Computed values

According to r²SCAN, NaSbF6 in Fm-3m, cubic (at 2.5 GPa) (remark: doubtful) has a volume per atom of 16.5 Å3/atom. In the lab, NaSbF6 (Fm-3m) at ambient pressure shows a volume of 17.13 Å³/atom (diffraction).

At the optB88-vdW level, cubic Laves phase LaAl2 shows a volume per atom of 23.0 Å3/atom.

According to WC, GaAlP2 in P-4m2, tetragonal (+2% biaxial strain in the (001) plane) has a volume per atom of 21.0 Å3/atom.

At the r²SCAN level, TaMo in Pm-3m (1 + 1 superlattice) shows a volume per atom of 16.6 Å3/atom.